Simulation summary

When HfZrS4 in P2/m (-1.6% biaxial strain in the (001) plane) is calculated with PET-MAD-S 1.6+D3(BJ) (machine-learned potential), the total energy per atom referenced to zero strain is 3.512 meV atom⁻¹ and the average in-plane stress (tensile positive) is -1.611 GPa.
When Ti2ZrVGe2 in P-4m2, #115 ((001) in-plane biaxial strain of -0.5%) is calculated with HSEsol, the lowest optical-branch frequency at the BZ center (negative for an imaginary mode) is 118.5 cm⁻¹.
As measured, CuGaS2 (chalcopyrite, I-42d) has a band gap of 2.43 eV. We ran LDA+U on CuGaS2 in R-3m and found that its calculated bandgap is 0.6 eV.
When Mg2Zn5S5Te2 in R3m is calculated with DFT (PBEsol), the calculated bandgap is 0.2 eV.
When Hg4SSeTe2 in R3m, #160 (cell parameters taken from Cd4SSeTe2) is calculated with hybrid DFT (HSE06), the calculated bandgap is 0.0 eV.
We ran EAM (force field) on MoCo2 in Fd-3m, #227 and found that its K_0 is 176 GPa.
Experiment gives BaO (Fm-3m) a band gap of 3.9 eV. When rock salt BaO in Fm-3m, #225 is calculated with DFT (PBEsol), the calculated bandgap is 1.8 eV.
We ran DFT (r2SCAN) on Cr5FeIr2N2 in I4/mmm (remark: doubtful: two programs disagree under PBEsol) and found that its net spin moment is 1.0 Bohr magnetons per atom.
We ran DFT (PBEsol) on LaCu2Au in P4/mmm, #123 (cell parameters taken from LaPd2Au) (remark: without LO-TO splitting) and found that its highest optical phonon frequency at Γ is 163 cm⁻¹.
When Y2CN2O2 in P63/mmc is calculated with DFT (r2SCAN), the lattice parameter along the a axis is 3.707 Å, the length of lattice vector c is 16.37 Å, the mass per unit volume is 4.259 g/cm^3 and the average nearest-neighbor distance ⟨d_NN⟩ is 1.797 Å.
We ran hybrid DFT (HSE06) on SrPdSb in P6_3/mmc, #194 and found that its density of states within about 0.2 eV of the Fermi energy is 0.629 states/eV per atom.
When Mg2Ga2O5 in R3m is calculated with PBEsol+U, the CBM effective mass is 0.26 m₀.
When NaAlSe2 (C2/c) is measured, the volume is 24.88 Å³/atom (diffraction). We ran PET-OMat-S (machine-learned potential) on NaAlSe2 in C2, #5 and found that its atomic volume is 38 Å³/atom.
When SrMg6In2 in P4/mmm, #123 is calculated with vdW-DF3-opt2 (remark: without LO-TO splitting), the highest optical phonon frequency at Γ is 237 cm⁻¹.
We ran LDA+SOC on MgPdZn2 in P4/mmm, #123 and found that its calculated bandgap is 0.0 eV.
When Sr2Sc in R-3m, #166 is calculated with r2SCAN+SOC, the formation enthalpy is 0.4 eV per atom.